Compound; Symmetry; Method; Zero-point lattice expansion ΔV/V [% of volume]; Equilibrium volume at room temperature [Å³ per atom]; Density at room temperature [g cm⁻³]; Bulk modulus K0 in the static approximation [GPa]; Modulus of hydrostatic compression at a temperature of 0 K [GPa]; Modulus of hydrostatic compression at a temperature of 300 K [GPa]; measured
Zr₃O; R32; DFT (r2SCAN); 0.44; 18.12; 6.64; 140; 138; 136; Zr3O (R-3c): volume 17.83 Å³/atom (diffraction)
antiperovskite Mn₃PdN; Pm3̄m; DFT (r2SCAN); 0.73; 12.79; 7.41; 134; 130; 127; volume 12.60 Å³/atom (diffraction)
Nb₃S₄; P6₃/m; DFT (r2SCAN); 0.45; 19.67; 4.91; 90; 88; 86; -